DFT results

Measurements on BiNbO4 (P-1) find an optical gap of 3.36 eV (at an unstated temperature, by diffuse reflectance, on a polycrystal). optB88-vdW gives triclinic bismuth niobate a calculated largest eigenvalue gap in the neighborhood of the Fermi level of 2.686 eV and a calculated HOMO-LUMO gap of 2.686 eV. PET-OMat-S (machine-learned potential) gives neutral antisite germanium on the silicon sublattice in HfGeSiN₄ in I2₁2₁2₁, #24 (28-site supercell, all Δμ = 0 relative to the elemental phases) a defect formation energy of 2.6 eV.